First-principles data

| formula | space group | system | method | remark | result | experimental value |
|---|---|---|---|---|---|---|
| NaLa2TaO6 | R3, #146 | neutral Na-on-La antisite (site 1 of 2), 30-atom supercell | HSE06 hybrid DFT | doubtful: the cell, or its vacuum, may be too small for this result | calculated widest gap near the Fermi level 3.120 eV; calculated gap between filled and empty levels 2.077 eV; largest spin moment on one atom 0.693 μB | - |
| tetragonal InTe | I4/mcm | Al substituting for In (4-fold site), 1 in 16 | PBE0 | doubtful | calculated widest gap near the Fermi level 0.939 eV; calculated gap between filled and empty levels 0.939 eV | undoped InTe (tetragonal TlSe-type, I4/mcm): band gap 0.4 eV (77 K, scanning tunnelling spectroscopy) |
| Cu2HgSnSSe3 | Cm | Ge substituting for Sn, 1 in 4 | HSE06 hybrid DFT | - | calculated widest gap near the Fermi level 0.534 eV; calculated gap between filled and empty levels 0.534 eV | - |
| La2W3O12 | C2/c, #15 | W-site Fe (4-fold site), 1/6 substitution | r²SCAN+rVV10 | - | calculated widest gap near the Fermi level 1.824 eV; calculated gap between filled and empty levels 1.824 eV | - |
| K2Li4AsSb | Pmm2, #25 | K-site Ba (site 2 of 2), 1/8 substitution | DD-r²SCANH | - | calculated widest gap near the Fermi level 0.956 eV; calculated gap between filled and empty levels 0.472 eV; net spin moment of the cell 1 μB; largest spin moment on one atom 0.188 μB | - |
| InGa7Se5S3 | P1 | Te substituting for S (site 3 of 3), 1 in 6 | rev-vdW-DF2 | - | calculated widest gap near the Fermi level 0.758 eV; calculated gap between filled and empty levels 0.758 eV | - |
| LaAlO3 | Imma, #74 | - | HSE12s | - | calculated widest gap near the Fermi level 5.419 eV; calculated gap between filled and empty levels 5.419 eV | LaAlO3 (R-3c): band gap 5.6 eV (single crystal, optical measurement) |
| KTeOF3 | P21 | Bi substituting for Te, 1 in 4 | r²SCAN50 | doubtful | calculated widest gap near the Fermi level 7.399 eV | - |
| tetragonal WO3 | P4/ncc, #130 | W-site Ag, 1/8 substitution | HSE06 hybrid DFT | doubtful: the cell isn't fully relaxed | calculated widest gap near the Fermi level 0.830 eV; calculated gap between filled and empty levels 0.000 eV | undoped WO3 (phase not stated): band gap 2.7 eV (indirect, approximate) |
| MgZrNb2O8 | P2, #3 | - | vdW-DF-C09 | - | calculated widest gap near the Fermi level 3.322 eV; calculated gap between filled and empty levels 3.322 eV | - |
| Sn2Ge2Si3 | P1 | - | HSE06 hybrid DFT | - | calculated widest gap near the Fermi level 0.609 eV; calculated gap between filled and empty levels 0.609 eV | - |
| Li2AgInCl6 | R3 | Sn substituting for In, 1 in 4 | PBE0 | doubtful | calculated widest gap near the Fermi level 1.624 eV | - |
| InSiTe3 | P-31m | Cd substituting for Si, 1 in 6 | HSE06 hybrid DFT | - | calculated widest gap near the Fermi level 0.267 eV; calculated gap between filled and empty levels 0.000 eV | - |
| LaCuHf2N4 | Cmcm, #63 | N-site As (next to 4 Hf), 1/16 substitution | HSE06 hybrid DFT | - | calculated widest gap near the Fermi level 0.909 eV; calculated gap between filled and empty levels 0.909 eV | - |
| BeCN2 | I-4m2, #119 | C-site Ge, 1/9 substitution | HSE06 hybrid DFT | - | calculated widest gap near the Fermi level 3.905 eV; calculated gap between filled and empty levels 3.905 eV | - |
| 1T-TiS2 | - | - | HSE06 hybrid DFT | - | calculated widest gap near the Fermi level 0.617 eV; calculated gap between filled and empty levels 0.617 eV | optical gap 0.7 eV (C6, 298 K, Ti1+xS2, x near 0) |